DFT results

tetragonal Ta4MoPd (P4/mmm)
functional: PBEsol
remark: without LO-TO splitting
highest phonon wavenumber at q = 0 (without LO–TO splitting): 219 cm-1

trigonal Mg3Cd2HgS6 (P3m1)
functional: PBEsol+SOC
computed Eg^dir: 1.001 eV

trigonal TaTi2S5Se (P3m1)
functional: BEEF-vdW
remark: doubtful: it relaxed to a cell whose proportions differ from the given one's by over 8%
enthalpy of formation: -1.13 eV per atom

rhombohedral Pb3Sn2SeTe4 (R-3m), -0.8% biaxial strain in the (11-20) plane
functional: PET-OMat-S (machine-learned potential)
average volume per atom: 33.0 Å3/atom

trigonal SnPb5Te6 (P-31m)
functional: LDA
GH: 22.33 GPa
Young's modulus E in the Hill approximation: 57.70 GPa
largest normal-mode wavenumber at the simulation cell's Brillouin-zone center: 110.8 cm-1
polycrystalline Poisson's ratio ν (Hill average): 0.292
speed of sound (longitudinal, polycrystalline): 3.043 km/s
transverse elastic wave velocity in the polycrystal: 1.649 km/s

half-Heusler TiPtGe (F-43m), +1.5% biaxial strain in the (110) plane
functional: TPSS
average volume per atom: 17.9 Å3/atom

SnSe2 (R-3m), at 3 GPa
functional: r²SCAN+rVV10
relative volume change: -8.044 %

B19 TiPt (Pmma), +4.5% uniaxial strain along [001]
functional: PET-OMat-S (machine-learned potential)
average volume per atom: 16.0 Å3/atom
experimental value: unstrained TiPt (Pm-3m): volume = 16.26 Å³/atom (diffraction)